First-principles data

We ran LDA on Ti2RuZn in No. 123 and found that its computed bandgap energy is 0.00 eV.
When wolframite-type ScTaO4 in No. 13 (+2% uniaxial strain along [100], other dimensions held) is calculated with revPBE0+SOC, the computed bandgap energy is 6.52 eV.
We ran HISS+SOC on Na3LuBr6 in No. 146 and found that its computed bandgap energy is 6.10 eV.
We ran HSE on Nb2TiNi in No. 99 and found that its computed bandgap energy is 0.00 eV.
When Na2InRhCl6 in R3 (on the lattice of Na2LiRhCl6) is calculated with HSE, the computed bandgap energy is 2.80 eV.
We ran WC on BaSrSn2S4 in No. 10 (on the lattice of BaSrSn2Se4) and found that its computed bandgap energy is 1.22 eV.
When SrAgZn in No. 44 is calculated with SCAN, the computed bandgap energy is 0.00 eV.
When SrHg2In2 in No. 139 is calculated with HSE, the computed bandgap energy is 0.00 eV.
We ran N12-SX on CsCdGaCl6 in No. 149 (on the lattice of CsPbGaCl6) and found that its computed bandgap energy is 4.46 eV.
We ran PBE0 on Zn4Si3GeN8 in P1 (at 1.5 GPa) and found that its computed bandgap energy is 5.36 eV.
Measurements on AgAlSe2 (chalcopyrite, I-42d) find a band gap of 2.55 eV. We ran ωB97X on AgAlSe2 in No. 115 and found that its computed bandgap energy is 6.29 eV.
When TaNb3Au6 in Amm2 is calculated with HSE, the computed bandgap energy is 0.00 eV.
We ran TM on Nb3W2Mo in P2/m (+2.25% uniaxial strain along [001]) and found that its computed bandgap energy is 0.00 eV.
We ran r²SCAN+D3(BJ) on AlBiSe in No. 11 (+1.2% uniaxial strain along [010]) and found that its computed bandgap energy is 0.90 eV.
We ran GGA-PBEsol on Mg2ZnCd2O5 in No. 44 and found that its computed bandgap energy is 0.64 eV.
When CGeSi4 in No. 156 is calculated with HSE12s, the computed bandgap energy is 0.00 eV.
We ran TPSS on MnPd2In in Fm-3m and found that its computed bandgap energy is 0.00 eV.
When V3Au5 in No. 38 is calculated with r²SCAN+D3(BJ), the computed bandgap energy is 0.00 eV.
We ran HSE on CsRbK2S2 in No. 99 and found that its computed bandgap energy is 3.19 eV.
When BeCdGe2P4 in I-4 is calculated with HSE, the computed bandgap energy is 1.75 eV.
When ZnAl2HfN4 in I-42m is calculated with GGA-PBEsol, the computed bandgap energy is 2.51 eV.
We ran HSE on Hg3Se2Te in No. 21 and found that its computed bandgap energy is 0.00 eV.
When CdSn4SeTe4 in I4mm is calculated with HISS, the computed bandgap energy is 0.00 eV.
We ran M06-SX on kyawthuite (SbBiO4) in No. 15 and found that its computed bandgap energy is 4.23 eV.
We ran HSE on TiNbAlC in No. 187 and found that its computed bandgap energy is 0.00 eV.
When In4Al2AsSb5 in No. 156 is calculated with HSE12s, the computed bandgap energy is 0.30 eV.
We ran HSE on AcSBr in No. 129 and found that its computed bandgap energy is 4.17 eV.
When MgBe2Zn2Se5 in No. 160 (on the lattice of MgBe2Zn2S5) is calculated with GW (G₀W₀@r²SCAN), the computed bandgap energy is 3.21 eV.
We ran HSE12s+SOC on Mg3Ir2RhSn3 in No. 189 (on the lattice of Mg3Ir2RhGa3) and found that its computed bandgap energy is 0.00 eV.
We ran HSE12s+SOC on Cu2ZnIn2Se4S in No. 8 and found that its computed bandgap energy is 1.22 eV.
When Ba2CdTeO6 (I4/m) is measured, the band gap is 3.3 eV (powder, diffuse reflectance). When Ba2CdTeO6 in No. 225 is calculated with HSE, the computed bandgap energy is 2.93 eV.
We ran LDA on SrI2 in No. 166 and found that its computed bandgap energy is 3.19 eV.